Sr2LuFeO6 in Fm-3m / HSE06 hybrid DFT / bulk modulus 154 GPa
Al3Ni2Co3Ti2 in P4mm, no. 99 / r2SCAN meta-GGA / density 6.335 g/cm³ / mean distance to the nearest neighbour 2.510 Å / lattice constant a 2.924 Å / lattice constant c 14.43 Å / mean distance from the Co site to its 14 nearest neighbours 2.692 Å
diyttrium carbide electride in R-3m, no. 166, +3.6% shear strain between [0001] and [11-20] / MACE-MPA-0 (machine-learned potential) / energy relative to the unstrained cell 0.680 meV/atom / shear stress 0.298 GPa
hexagonal-diamond germanium, +3% shear strain between [0001] and [1-100] / AM05 / computed band gap 0.00 eV
C8H8N18O8 in P-1, no. 2, +2% biaxial strain in the (001) plane / DFT-LDA / computed smallest direct gap 1.629 eV
ordered Zr5Mo0.5W0.5 in P-1, no. 2 / PET-OMat-S (machine-learned potential) / volume 21.9 Å³/atom
PdFe3Te8 in C2/m, no. 12 / PBEsol+DMFT / largest lasting moment of a d shell in the paramagnet 0.948 μB / largest instantaneous moment of a d shell 1.846 μB / mass enhancement of the quasiparticles 1.799
InBa in P-1, no. 2 / HSE06 hybrid DFT / density of states within about 0.2 eV of the Fermi level 0.504 states/eV per atom
AlCsS2 in C2/c, no. 15, -1.5% uniaxial strain along [010] / r2SCAN meta-GGA / hole mass (harmonic mean over directions) 1.978 m_e / energy relative to the unstrained cell 0.490 meV/atom / uniaxial stress, positive in tension -0.299 GPa
In2Ga5As7 in R3m / r2SCAN meta-GGA / volume 24.4 Å³/atom
Bi2SnHg in Fm-3m, no. 225 / HLE17 / density of states within about 0.2 eV of the Fermi level 0.673 states/eV per atom / mean Fermi velocity 7.835 10⁵ m/s
YCuZnGa2 in I4mm / PET-OMat-S (machine-learned potential) / volume 17.9 Å³/atom
C12H12S4 in P21/c, no. 14, at 4 GPa / HSE06+D3(BJ) (remark: doubtful: the cell isn't fully relaxed) / volume 8.5 Å³/atom [measured: C12H12S4 (P21/c) at ambient pressure: volume = 10.66 Å³/atom (296 K, diffraction)]
KCo2S2 in I4/mmm / DFT-LDA (remark: doubtful: the result may owe much to the strain of another method's geometry) / magnetic moment 0.88 μB/atom
Pt7Ge4 in Imm2, no. 44 / r2SCAN meta-GGA / volume 16.3 Å³/atom
MoBaF6 in R-3, no. 148, +1.12% shear strain between [11-20] and [0001] / DFT (PBEsol) / magnetic moment 0.25 μB/atom
MoW2S2Se2Te2 in P3m1, no. 156, -1.5% biaxial strain in the (0001) plane / HLE17 / reflectance at 589 nm 39.56 % / refractive index at 589 nm 4.256 / extinction coefficient at 589 nm 0.735 / refractive index at 193 nm 1.597 / extinction coefficient at 193 nm 2.079
Co3FeSi2 in Cm, no. 8, Cm order with 53% unlike pairs / r2SCAN meta-GGA (remark: doubtful) / energy relative to the C2/m order with 47% unlike pairs 155.8 meV/atom
Y4CaSrO8 in F-43m, no. 216 / DD-r²SCANH / computed band gap 6.71 eV
AlGa4In3P8 in Pm, no. 6, +4.5% shear strain between [100] and [010] / HSE06@PBE / computed band gap 1.71 eV
ZnFeSr2O6 in Fm-3m, no. 225 / SCAN / density of states within about 0.2 eV of the Fermi level 0.415 states/eV per atom / spin polarisation near the Fermi level -96.08 % / largest spin moment on one atom 2.386 μB
BaCaSn2O6 in P4/mmm / rigid-ion Morse (force field) (remark: without LO-TO splitting) / highest zone-center phonon 790 cm-1
Ni5Ru4 in I4/mmm, no. 139 / DFT (PBEsol) / volume 11.8 Å³/atom
Fe3MnSi4 in R3, no. 146, -1.6% biaxial strain in the (0001) plane / DFT (PBEsol) / strain normal to the (0001) plane 0.945 %
beta-MgMoO4 in C2/m, -2.25% biaxial strain in the (001) plane, other dimensions held / r2SCAN meta-GGA / computed band gap 3.97 eV [measured: unstrained MgMoO4 (C2/m): band gap = 4.97 eV (single crystal, optical absorption edge)]
Sr3SiO in Imma, +0.5% biaxial strain in the (100) plane / HSE06 hybrid DFT / longest distance from Si to its first shell of neighbours 4.008 Å / strain normal to the (100) plane -0.221 %
W4Ge3Si5 in Cm / DFT (PBEsol) / formation energy -0.27 eV/atom
SrAg2Se2 in C2/c / LDA (VWN) / computed smallest direct gap 0.486 eV
GaInAl2Se2S2 in Cm, no. 8, Cm order with 67% unlike pairs / HSE06+D3 / density 3.688 g/cm³ / mean distance to the nearest neighbour 2.357 Å / lattice constant a 10.28 Å / lattice constant b 11.25 Å / lattice constant c 11.22 Å / β of the conventional cell 106.6 °
TiCrB4 in P6/mmm, on the lattice of MnCrB4 / DFT (PBEsol) / density of states within about 0.4 eV of the Fermi level 0.457 states/eV per atom
Cs2BaF4 in I4/mmm / vdW-DF-cx / computed smallest direct gap 5.341 eV
Ga2ZnV in I-4m2, no. 119, +2.4% uniaxial strain along [001], other dimensions held / DFT-LDA / density of states within about 0.2 eV of the Fermi level 0.454 states/eV per atom / mean Fermi velocity 3.885 10⁵ m/s / energy relative to the unstrained cell 5.569 meV/atom / uniaxial stress, positive in tension 5.560 GPa